Computed values

Measurements on MnSe (P63mc) find a volume of 24.70 Å³/atom (diffraction). Calculations on NiAs-type manganese monoselenide with PBE yield a volume of 19.1 Å³/atom.
With PET-MAD-S 1.6 (machine-learned potential), we obtain for W5GeSi9 (Fmm2, #42) a volume of 13.5 Å³/atom.
In the lab, ZnS (4-layer polytype, P63mc) shows a volume of 19.81 Å³/atom (diffraction). Calculations on zinc monosulfide (P6_3mc, #186) with PBEsol yield a volume of 19.2 Å³/atom.
With PBE+D3(BJ), we obtain for Mo2S2SeTe (P3m1, #156) (under biaxial strain of -1.2% in the (0001) plane) a volume of 19.0 Å³/atom.